CrF3 [R-3c] | DFT-HSE06 | calculated least direct gap 5.31 eV
weberite-type Sm₃TaO₇ [#20] | DFT-HSE06 (remark: 4f levels left out) | calculated least direct gap 5.37 eV | calculated band gap with spin-orbit coupling 5.02 eV | calculated least direct gap with spin-orbit coupling 5.25 eV
monoclinic PtS₂ [#14] | DFT-HSE06 | calculated least direct gap 2.50 eV | calculated band gap with spin-orbit coupling 2.37 eV | calculated least direct gap with spin-orbit coupling 2.45 eV; vs experiment: PtS2 (P-3m1): band gap = 0.7 eV (powder, quoted from Hulliger)
LiGaRh4O8 [F-43m] | GW (G0W0@r2SCAN) | calculated least direct gap 2.24 eV | quasiparticle weight at valence top 0.72 | quasiparticle weight at conduction bottom 0.76 | calculated band gap with spin-orbit coupling 2.22 eV | calculated least direct gap with spin-orbit coupling 2.22 eV